Simulation summary

Calculations on tetragonal copper gallium telluride (space group #122) (temperature: 300) with Boltzmann equation in PET-MAD, on a structure that the potential relaxed and DFT didn't yield a coherence fraction κC/κL at 300 K (MLIP, BTE) of 1.13 %, a MLIP-BTE ratio of four-phonon to total scattering for heat-conducting modes at T = 300 K of 15.8 %, a phonon MFP at 50% of cumulative κL at 300 K from the Boltzmann transport equation with an MLIP of 194.2 nm, a lattice thermal conductivity along the a axis at 300 K from the Boltzmann transport equation with a machine learning interatomic potential of 12.12 W/m·K, a b-axis lattice thermal conductivity at 300 K (machine-learned interatomic potential, phonon BTE) of 12.12 W/m·K and a κph ∥ c (300 K, BTE, ML potential) of 12.09 W/m·K. In experiments on it, the thermal conductivity is 0.064 W/(cm K) (chalcopyrite).
Calculations on zinc blende gallium(III) phosphide (temperature: 300) with Boltzmann equation in PET-MAD, on a structure that the potential relaxed and DFT didn't yield a coherence fraction κC/κL at 300 K (MLIP, BTE) of 0.70 %, a MLIP-BTE ratio of four-phonon to total scattering for heat-conducting modes at T = 300 K of 19.5 %, a phonon MFP at 50% of cumulative κL at 300 K from the Boltzmann transport equation with an MLIP of 613.4 nm, a lattice thermal conductivity along the a axis at 300 K from the Boltzmann transport equation with a machine learning interatomic potential of 88.39 W/m·K, a b-axis lattice thermal conductivity at 300 K (machine-learned interatomic potential, phonon BTE) of 88.39 W/m·K and a κph ∥ c (300 K, BTE, ML potential) of 88.39 W/m·K. Experiment gives it a thermal conductivity of 0.8 W/(cm K), or 80 W/(m K) (zincblende, 300 K) and a thermal conductivity of 110 W/(m K) (zincblende, 298 K).
Calculations on triclinic Al11O15N (space group #1) (temperature: 300) with Boltzmann equation in PET-MAD, on a structure that the potential relaxed and DFT didn't yield a coherence fraction κC/κL at 300 K (MLIP, BTE) of 3.26 %, a MLIP-BTE ratio of four-phonon to total scattering for heat-conducting modes at T = 300 K of 2.3 %, a phonon MFP at 50% of cumulative κL at 300 K from the Boltzmann transport equation with an MLIP of 103.2 nm, a lattice thermal conductivity along the a axis at 300 K from the Boltzmann transport equation with a machine learning interatomic potential of 25.48 W/m·K, a b-axis lattice thermal conductivity at 300 K (machine-learned interatomic potential, phonon BTE) of 26.53 W/m·K and a κph ∥ c (300 K, BTE, ML potential) of 22.40 W/m·K.
With Boltzmann equation in PET-MAD, on a structure that the potential relaxed and DFT didn't, we obtain for orthorhombic magnesium silicon nitride (space group #33) (temperature: 300) a coherence fraction κC/κL at 300 K (MLIP, BTE) of 0.69 %, a MLIP-BTE ratio of four-phonon to total scattering for heat-conducting modes at T = 300 K of 2.0 %, a phonon MFP at 50% of cumulative κL at 300 K from the Boltzmann transport equation with an MLIP of 181.2 nm, a lattice thermal conductivity along the a axis at 300 K from the Boltzmann transport equation with a machine learning interatomic potential of 46.37 W/m·K, a b-axis lattice thermal conductivity at 300 K (machine-learned interatomic potential, phonon BTE) of 49.85 W/m·K and a κph ∥ c (300 K, BTE, ML potential) of 49.44 W/m·K.
Calculations on orthorhombic MgAl2SiN4 (space group #31) (temperature: 300) with Boltzmann equation in PET-MAD, on a structure that the potential relaxed and DFT didn't yield a coherence fraction κC/κL at 300 K (MLIP, BTE) of 0.00 %, a MLIP-BTE ratio of four-phonon to total scattering for heat-conducting modes at T = 300 K of 2.0 %, a phonon MFP at 50% of cumulative κL at 300 K from the Boltzmann transport equation with an MLIP of 242.4 nm, a lattice thermal conductivity along the a axis at 300 K from the Boltzmann transport equation with a machine learning interatomic potential of 93.74 W/m·K, a b-axis lattice thermal conductivity at 300 K (machine-learned interatomic potential, phonon BTE) of 93.41 W/m·K and a κph ∥ c (300 K, BTE, ML potential) of 98.44 W/m·K.
Calculations on tetragonal CuAl3As2Se2 (space group #115) (temperature: 300, grain: 20) with Boltzmann equation in PET-MAD, on a structure that the potential relaxed and DFT didn't yield a coherence fraction κC/κL at 300 K (MLIP, BTE) of 0.96 %, a MLIP-BTE ratio of four-phonon to total scattering for heat-conducting modes at T = 300 K of 14.6 %, a phonon MFP at 50% of cumulative κL at 300 K from the Boltzmann transport equation with an MLIP of 88.9 nm, a lattice thermal conductivity along the a axis at 300 K from the Boltzmann transport equation with a machine learning interatomic potential of 12.14 W/m·K, a b-axis lattice thermal conductivity at 300 K (machine-learned interatomic potential, phonon BTE) of 12.14 W/m·K and a κph ∥ c (300 K, BTE, ML potential) of 6.19 W/m·K.
Calculations on trigonal Li2Mg2W2O9 (space group #165) (temperature: 300) with Boltzmann equation in PET-MAD, on a structure that the potential relaxed and DFT didn't yield a coherence fraction κC/κL at 300 K (MLIP, BTE) of 16.69 %, a MLIP-BTE ratio of four-phonon to total scattering for heat-conducting modes at T = 300 K of 8.3 %, a phonon MFP at 50% of cumulative κL at 300 K from the Boltzmann transport equation with an MLIP of 12.3 nm, a lattice thermal conductivity along the a axis at 300 K from the Boltzmann transport equation with a machine learning interatomic potential of 3.22 W/m·K, a b-axis lattice thermal conductivity at 300 K (machine-learned interatomic potential, phonon BTE) of 3.22 W/m·K and a κph ∥ c (300 K, BTE, ML potential) of 2.44 W/m·K.
Calculations on orthorhombic calcium titanium oxide (space group #62) (temperature: 300) with Boltzmann equation in PET-MAD, on a structure that the potential relaxed and DFT didn't yield a coherence fraction κC/κL at 300 K (MLIP, BTE) of 30.00 %, a MLIP-BTE ratio of four-phonon to total scattering for heat-conducting modes at T = 300 K of 16.0 %, a phonon MFP at 50% of cumulative κL at 300 K from the Boltzmann transport equation with an MLIP of 3.0 nm, a lattice thermal conductivity along the a axis at 300 K from the Boltzmann transport equation with a machine learning interatomic potential of 4.68 W/m·K, a b-axis lattice thermal conductivity at 300 K (machine-learned interatomic potential, phonon BTE) of 4.55 W/m·K and a κph ∥ c (300 K, BTE, ML potential) of 4.39 W/m·K. As measured, CaTiO3 (Pnma) has a thermal conductivity of 0.0439 W/(cm K) (335.2 K) and a thermal conductivity of 4.7 W/(m K) (ceramic, 298 K, 2.2% porosity).
Calculations on Cs2GeTe4 (space group P21/c) (temperature: 300) with Boltzmann equation in PET-MAD, on a structure that the potential relaxed and DFT didn't yield a coherence fraction κC/κL at 300 K (MLIP, BTE) of 45.50 %, a MLIP-BTE ratio of four-phonon to total scattering for heat-conducting modes at T = 300 K of 13.7 %, a phonon MFP at 50% of cumulative κL at 300 K from the Boltzmann transport equation with an MLIP of 7.4 nm, a lattice thermal conductivity along the a axis at 300 K from the Boltzmann transport equation with a machine learning interatomic potential of 0.20 W/m·K, a b-axis lattice thermal conductivity at 300 K (machine-learned interatomic potential, phonon BTE) of 0.22 W/m·K and a κph ∥ c (300 K, BTE, ML potential) of 0.24 W/m·K.
With Boltzmann equation in PET-MAD, on a structure that the potential relaxed and DFT didn't, we obtain for Ba5B3O9Cl (space group C2221) (temperature: 300) a coherence fraction κC/κL at 300 K (MLIP, BTE) of 32.95 %, a MLIP-BTE ratio of four-phonon to total scattering for heat-conducting modes at T = 300 K of 11.8 %, a phonon MFP at 50% of cumulative κL at 300 K from the Boltzmann transport equation with an MLIP of 18.3 nm, a lattice thermal conductivity along the a axis at 300 K from the Boltzmann transport equation with a machine learning interatomic potential of 0.97 W/m·K, a b-axis lattice thermal conductivity at 300 K (machine-learned interatomic potential, phonon BTE) of 1.00 W/m·K and a κph ∥ c (300 K, BTE, ML potential) of 1.13 W/m·K.
Calculations on KTaO3 (space group Pm-3m) (temperature: 300) with Boltzmann equation in PET-MAD, on a structure that the potential relaxed and DFT didn't yield a coherence fraction κC/κL at 300 K (MLIP, BTE) of 10.76 %, a MLIP-BTE ratio of four-phonon to total scattering for heat-conducting modes at T = 300 K of 29.0 %, a phonon MFP at 50% of cumulative κL at 300 K from the Boltzmann transport equation with an MLIP of 2.8 nm, a lattice thermal conductivity along the a axis at 300 K from the Boltzmann transport equation with a machine learning interatomic potential of 5.47 W/m·K, a b-axis lattice thermal conductivity at 300 K (machine-learned interatomic potential, phonon BTE) of 5.47 W/m·K and a κph ∥ c (300 K, BTE, ML potential) of 5.47 W/m·K. Experiment gives it a thermal conductivity of 13.1 W/(m K) (300 K).
With Boltzmann equation in PET-MAD, on a structure that the potential relaxed and DFT didn't, we obtain for orthorhombic tin(II) sulfide (space group #62) (temperature: 300) a coherence fraction κC/κL at 300 K (MLIP, BTE) of 5.10 %, a MLIP-BTE ratio of four-phonon to total scattering for heat-conducting modes at T = 300 K of 8.8 %, a phonon MFP at 50% of cumulative κL at 300 K from the Boltzmann transport equation with an MLIP of 8.9 nm, a lattice thermal conductivity along the a axis at 300 K from the Boltzmann transport equation with a machine learning interatomic potential of 0.96 W/m·K, a b-axis lattice thermal conductivity at 300 K (machine-learned interatomic potential, phonon BTE) of 4.04 W/m·K and a κph ∥ c (300 K, BTE, ML potential) of 1.81 W/m·K. Experimentally, it has a thermal conductivity of 3.03 W/(m K) (single crystal, 298 K, lattice part, before Se alloying) and a thermal conductivity of 1.23 W/(m K) (polycrystal, 295 K, less the electrons' part, laser flash).
With Boltzmann equation in PET-MAD, on a structure that the potential relaxed and DFT didn't, we obtain for orthorhombic InAsO3 (space group #62) (temperature: 300) a coherence fraction κC/κL at 300 K (MLIP, BTE) of 4.09 %, a MLIP-BTE ratio of four-phonon to total scattering for heat-conducting modes at T = 300 K of 2.9 %, a phonon MFP at 50% of cumulative κL at 300 K from the Boltzmann transport equation with an MLIP of 38.4 nm, a lattice thermal conductivity along the a axis at 300 K from the Boltzmann transport equation with a machine learning interatomic potential of 7.91 W/m·K, a b-axis lattice thermal conductivity at 300 K (machine-learned interatomic potential, phonon BTE) of 9.59 W/m·K and a κph ∥ c (300 K, BTE, ML potential) of 9.82 W/m·K.
With Boltzmann equation in PET-MAD, on a structure that the potential relaxed and DFT didn't, we obtain for BaNb4O10 (space group C2) (temperature: 300) a coherence fraction κC/κL at 300 K (MLIP, BTE) of 19.54 %, a MLIP-BTE ratio of four-phonon to total scattering for heat-conducting modes at T = 300 K of 10.3 %, a phonon MFP at 50% of cumulative κL at 300 K from the Boltzmann transport equation with an MLIP of 5.3 nm, a lattice thermal conductivity along the a axis at 300 K from the Boltzmann transport equation with a machine learning interatomic potential of 2.59 W/m·K, a b-axis lattice thermal conductivity at 300 K (machine-learned interatomic potential, phonon BTE) of 8.02 W/m·K and a κph ∥ c (300 K, BTE, ML potential) of 1.89 W/m·K.
With Boltzmann equation in PET-MAD, on a structure that the potential relaxed and DFT didn't, we obtain for Lu2HgO4 (space group C2/m) (temperature: 300, grain: 20) a coherence fraction κC/κL at 300 K (MLIP, BTE) of 6.55 %, a MLIP-BTE ratio of four-phonon to total scattering for heat-conducting modes at T = 300 K of 7.7 %, a phonon MFP at 50% of cumulative κL at 300 K from the Boltzmann transport equation with an MLIP of 35.7 nm, a lattice thermal conductivity along the a axis at 300 K from the Boltzmann transport equation with a machine learning interatomic potential of 5.42 W/m·K, a b-axis lattice thermal conductivity at 300 K (machine-learned interatomic potential, phonon BTE) of 4.54 W/m·K and a κph ∥ c (300 K, BTE, ML potential) of 4.83 W/m·K.
With Boltzmann equation in PET-MAD, on a structure that the potential relaxed and DFT didn't, we obtain for ZnAl2Te4 (space group I-4) (temperature: 300) a coherence fraction κC/κL at 300 K (MLIP, BTE) of 1.00 %, a MLIP-BTE ratio of four-phonon to total scattering for heat-conducting modes at T = 300 K of 8.0 %, a phonon MFP at 50% of cumulative κL at 300 K from the Boltzmann transport equation with an MLIP of 110.2 nm, a lattice thermal conductivity along the a axis at 300 K from the Boltzmann transport equation with a machine learning interatomic potential of 6.43 W/m·K, a b-axis lattice thermal conductivity at 300 K (machine-learned interatomic potential, phonon BTE) of 6.43 W/m·K and a κph ∥ c (300 K, BTE, ML potential) of 7.10 W/m·K.
With Boltzmann equation in PET-MAD, on a structure that the potential relaxed and DFT didn't, we obtain for pyrochlore lutetium stannate (temperature: 300, grain: 20) a coherence fraction κC/κL at 300 K (MLIP, BTE) of 16.67 %, a MLIP-BTE ratio of four-phonon to total scattering for heat-conducting modes at T = 300 K of 10.9 %, a phonon MFP at 50% of cumulative κL at 300 K from the Boltzmann transport equation with an MLIP of 23.3 nm, a lattice thermal conductivity along the a axis at 300 K from the Boltzmann transport equation with a machine learning interatomic potential of 3.27 W/m·K, a b-axis lattice thermal conductivity at 300 K (machine-learned interatomic potential, phonon BTE) of 3.27 W/m·K and a κph ∥ c (300 K, BTE, ML potential) of 3.27 W/m·K.
With Boltzmann equation in PET-OMat, on a structure that the potential relaxed and DFT didn't, we obtain for CrVO4 (space group Cmcm) (temperature: 300, grain: 50) a coherence fraction κC/κL at 300 K (MLIP, BTE) of 0.94 %, a MLIP-BTE ratio of four-phonon to total scattering for heat-conducting modes at T = 300 K of 3.9 %, a phonon MFP at 50% of cumulative κL at 300 K from the Boltzmann transport equation with an MLIP of 56.5 nm, a lattice thermal conductivity along the a axis at 300 K from the Boltzmann transport equation with a machine learning interatomic potential of 24.71 W/m·K, a b-axis lattice thermal conductivity at 300 K (machine-learned interatomic potential, phonon BTE) of 21.17 W/m·K and a κph ∥ c (300 K, BTE, ML potential) of 23.48 W/m·K.
Calculations on zircon-type lutetium orthovanadate (temperature: 300, grain: 20) with Boltzmann equation in PET-MAD, on a structure that the potential relaxed and DFT didn't yield a coherence fraction κC/κL at 300 K (MLIP, BTE) of 5.51 %, a MLIP-BTE ratio of four-phonon to total scattering for heat-conducting modes at T = 300 K of 7.0 %, a phonon MFP at 50% of cumulative κL at 300 K from the Boltzmann transport equation with an MLIP of 25.4 nm, a lattice thermal conductivity along the a axis at 300 K from the Boltzmann transport equation with a machine learning interatomic potential of 5.70 W/m·K, a b-axis lattice thermal conductivity at 300 K (machine-learned interatomic potential, phonon BTE) of 5.70 W/m·K and a κph ∥ c (300 K, BTE, ML potential) of 8.58 W/m·K. Experiment gives LuVO4 (I41/amd) a thermal conductivity of 8 W/(m K) (single crystal, along c, undoped, approximate literature average) and a thermal conductivity of 9.77 W/(m K) (zircon type, along c).
With Boltzmann equation in PET-MAD, on a structure that the potential relaxed and DFT didn't, we obtain for Mg2GeSiN4 (space group Pc) (temperature: 300) a coherence fraction κC/κL at 300 K (MLIP, BTE) of 0.39 %, a MLIP-BTE ratio of four-phonon to total scattering for heat-conducting modes at T = 300 K of 1.6 %, a phonon MFP at 50% of cumulative κL at 300 K from the Boltzmann transport equation with an MLIP of 214.5 nm, a lattice thermal conductivity along the a axis at 300 K from the Boltzmann transport equation with a machine learning interatomic potential of 50.15 W/m·K, a b-axis lattice thermal conductivity at 300 K (machine-learned interatomic potential, phonon BTE) of 49.49 W/m·K and a κph ∥ c (300 K, BTE, ML potential) of 50.32 W/m·K.
Calculations on monoclinic NaTiHAs2O8 (space group #7) (temperature: 300) with Boltzmann equation in PET-MAD, on a structure that the potential relaxed and DFT didn't yield a coherence fraction κC/κL at 300 K (MLIP, BTE) of 38.00 %, a MLIP-BTE ratio of four-phonon to total scattering for heat-conducting modes at T = 300 K of 18.0 %, a phonon MFP at 50% of cumulative κL at 300 K from the Boltzmann transport equation with an MLIP of 5.1 nm, a lattice thermal conductivity along the a axis at 300 K from the Boltzmann transport equation with a machine learning interatomic potential of 2.65 W/m·K, a b-axis lattice thermal conductivity at 300 K (machine-learned interatomic potential, phonon BTE) of 1.63 W/m·K and a κph ∥ c (300 K, BTE, ML potential) of 1.71 W/m·K.
Calculations on FeSi (space group P213) (temperature: 300) with Boltzmann equation in PET-OMat, on a structure that the potential relaxed and DFT didn't yield a coherence fraction κC/κL at 300 K (MLIP, BTE) of 0.90 %, a MLIP-BTE ratio of four-phonon to total scattering for heat-conducting modes at T = 300 K of 3.3 %, a phonon MFP at 50% of cumulative κL at 300 K from the Boltzmann transport equation with an MLIP of 34.9 nm, a lattice thermal conductivity along the a axis at 300 K from the Boltzmann transport equation with a machine learning interatomic potential of 17.36 W/m·K, a b-axis lattice thermal conductivity at 300 K (machine-learned interatomic potential, phonon BTE) of 17.36 W/m·K and a κph ∥ c (300 K, BTE, ML potential) of 17.36 W/m·K. Measurements on it find a thermal conductivity of 10 W/(m K) (298 K).
With Boltzmann equation in PET-MAD, on a structure that the potential relaxed and DFT didn't, we obtain for cubic BaTaO3 (space group #221) (temperature: 300) a coherence fraction κC/κL at 300 K (MLIP, BTE) of 1.01 %, a MLIP-BTE ratio of four-phonon to total scattering for heat-conducting modes at T = 300 K of 8.8 %, a phonon MFP at 50% of cumulative κL at 300 K from the Boltzmann transport equation with an MLIP of 33.8 nm, a lattice thermal conductivity along the a axis at 300 K from the Boltzmann transport equation with a machine learning interatomic potential of 18.41 W/m·K, a b-axis lattice thermal conductivity at 300 K (machine-learned interatomic potential, phonon BTE) of 18.41 W/m·K and a κph ∥ c (300 K, BTE, ML potential) of 18.41 W/m·K.
Calculations on zircon scandium vanadate (temperature: 300) with Boltzmann equation in PET-MAD, on a structure that the potential relaxed and DFT didn't yield a coherence fraction κC/κL at 300 K (MLIP, BTE) of 18.10 %, a MLIP-BTE ratio of four-phonon to total scattering for heat-conducting modes at T = 300 K of 11.6 %, a phonon MFP at 50% of cumulative κL at 300 K from the Boltzmann transport equation with an MLIP of 3.5 nm, a lattice thermal conductivity along the a axis at 300 K from the Boltzmann transport equation with a machine learning interatomic potential of 3.78 W/m·K, a b-axis lattice thermal conductivity at 300 K (machine-learned interatomic potential, phonon BTE) of 3.78 W/m·K and a κph ∥ c (300 K, BTE, ML potential) of 4.57 W/m·K.
With Boltzmann equation in PET-MAD, on a structure that the potential relaxed and DFT didn't, we obtain for cubic beryllium sulphide (space group #216) (temperature: 300) a coherence fraction κC/κL at 300 K (MLIP, BTE) of 0.62 %, a MLIP-BTE ratio of four-phonon to total scattering for heat-conducting modes at T = 300 K of 5.6 %, a phonon MFP at 50% of cumulative κL at 300 K from the Boltzmann transport equation with an MLIP of 205.3 nm, a lattice thermal conductivity along the a axis at 300 K from the Boltzmann transport equation with a machine learning interatomic potential of 164.04 W/m·K, a b-axis lattice thermal conductivity at 300 K (machine-learned interatomic potential, phonon BTE) of 164.04 W/m·K and a κph ∥ c (300 K, BTE, ML potential) of 164.04 W/m·K.
With Boltzmann equation in PET-MAD, on a structure that the potential relaxed and DFT didn't, we obtain for orthorhombic ordered Sr0.75Ca0.25O (space group #65) (temperature: 300, grain: 20) a coherence fraction κC/κL at 300 K (MLIP, BTE) of 5.00 %, a MLIP-BTE ratio of four-phonon to total scattering for heat-conducting modes at T = 300 K of 10.0 %, a phonon MFP at 50% of cumulative κL at 300 K from the Boltzmann transport equation with an MLIP of 34.9 nm, a lattice thermal conductivity along the a axis at 300 K from the Boltzmann transport equation with a machine learning interatomic potential of 6.38 W/m·K, a b-axis lattice thermal conductivity at 300 K (machine-learned interatomic potential, phonon BTE) of 6.72 W/m·K and a κph ∥ c (300 K, BTE, ML potential) of 6.56 W/m·K.
With Boltzmann equation in PET-MAD, on a structure that the potential relaxed and DFT didn't, we obtain for hexagonal aluminum nitride (space group #186) (temperature: 300, grain: 20) a coherence fraction κC/κL at 300 K (MLIP, BTE) of 0.06 %, a MLIP-BTE ratio of four-phonon to total scattering for heat-conducting modes at T = 300 K of 2.1 %, a phonon MFP at 50% of cumulative κL at 300 K from the Boltzmann transport equation with an MLIP of 196.1 nm, a lattice thermal conductivity along the a axis at 300 K from the Boltzmann transport equation with a machine learning interatomic potential of 286.91 W/m·K, a b-axis lattice thermal conductivity at 300 K (machine-learned interatomic potential, phonon BTE) of 286.91 W/m·K and a κph ∥ c (300 K, BTE, ML potential) of 280.76 W/m·K. When AlN (hexagonal, P63mc) is measured, the thermal conductivity is 285 W/(m K). When AlN (wurtzite, P63mc) is measured, the thermal conductivity is 2.85 W/(cm K) (300 K, highest measured value).
Calculations on hexagonal Rb3Se2S (space group #189) (temperature: 300) with Boltzmann equation in PET-MAD, on a structure that the potential relaxed and DFT didn't yield a coherence fraction κC/κL at 300 K (MLIP, BTE) of 14.00 %, a MLIP-BTE ratio of four-phonon to total scattering for heat-conducting modes at T = 300 K of 10.0 %, a phonon MFP at 50% of cumulative κL at 300 K from the Boltzmann transport equation with an MLIP of 11.3 nm, a lattice thermal conductivity along the a axis at 300 K from the Boltzmann transport equation with a machine learning interatomic potential of 0.86 W/m·K, a b-axis lattice thermal conductivity at 300 K (machine-learned interatomic potential, phonon BTE) of 0.86 W/m·K and a κph ∥ c (300 K, BTE, ML potential) of 0.81 W/m·K.
Calculations on triclinic Mn3Fe4P6O24 (space group #2) (temperature: 300) with Boltzmann equation in PET-OMat, on a structure that the potential relaxed and DFT didn't yield a coherence fraction κC/κL at 300 K (MLIP, BTE) of 23.26 %, a MLIP-BTE ratio of four-phonon to total scattering for heat-conducting modes at T = 300 K of 8.7 %, a phonon MFP at 50% of cumulative κL at 300 K from the Boltzmann transport equation with an MLIP of 12.6 nm, a lattice thermal conductivity along the a axis at 300 K from the Boltzmann transport equation with a machine learning interatomic potential of 2.32 W/m·K, a b-axis lattice thermal conductivity at 300 K (machine-learned interatomic potential, phonon BTE) of 2.02 W/m·K and a κph ∥ c (300 K, BTE, ML potential) of 2.10 W/m·K.
With Boltzmann equation in PET-MAD, on a structure that the potential relaxed and DFT didn't, we obtain for orthorhombic ordered Ga0.5Al0.5N (space group #31) (temperature: 300) a coherence fraction κC/κL at 300 K (MLIP, BTE) of 0.00 %, a MLIP-BTE ratio of four-phonon to total scattering for heat-conducting modes at T = 300 K of 2.0 %, a phonon MFP at 50% of cumulative κL at 300 K from the Boltzmann transport equation with an MLIP of 320.3 nm, a lattice thermal conductivity along the a axis at 300 K from the Boltzmann transport equation with a machine learning interatomic potential of 126.25 W/m·K, a b-axis lattice thermal conductivity at 300 K (machine-learned interatomic potential, phonon BTE) of 83.32 W/m·K and a κph ∥ c (300 K, BTE, ML potential) of 92.71 W/m·K.
With Boltzmann equation in PET-MAD, on a structure that the potential relaxed and DFT didn't, we obtain for cubic zinc(II) selenide (space group #216) (temperature: 300) a coherence fraction κC/κL at 300 K (MLIP, BTE) of 0.96 %, a MLIP-BTE ratio of four-phonon to total scattering for heat-conducting modes at T = 300 K of 15.8 %, a phonon MFP at 50% of cumulative κL at 300 K from the Boltzmann transport equation with an MLIP of 140.1 nm, a lattice thermal conductivity along the a axis at 300 K from the Boltzmann transport equation with a machine learning interatomic potential of 21.61 W/m·K, a b-axis lattice thermal conductivity at 300 K (machine-learned interatomic potential, phonon BTE) of 21.61 W/m·K and a κph ∥ c (300 K, BTE, ML potential) of 21.61 W/m·K. Measurements on it find a thermal conductivity of 18 W/(m K) (polycrystal, CVD) and a thermal conductivity of 0.19 W/(cm K) (298 K).
With Boltzmann equation in PET-MAD, on a structure that the potential relaxed and DFT didn't, we obtain for orthorhombic AlSiCN (space group #31) (temperature: 300, grain: 20) a coherence fraction κC/κL at 300 K (MLIP, BTE) of 0.06 %, a MLIP-BTE ratio of four-phonon to total scattering for heat-conducting modes at T = 300 K of 2.0 %, a phonon MFP at 50% of cumulative κL at 300 K from the Boltzmann transport equation with an MLIP of 365.8 nm, a lattice thermal conductivity along the a axis at 300 K from the Boltzmann transport equation with a machine learning interatomic potential of 249.23 W/m·K, a b-axis lattice thermal conductivity at 300 K (machine-learned interatomic potential, phonon BTE) of 216.98 W/m·K and a κph ∥ c (300 K, BTE, ML potential) of 204.58 W/m·K.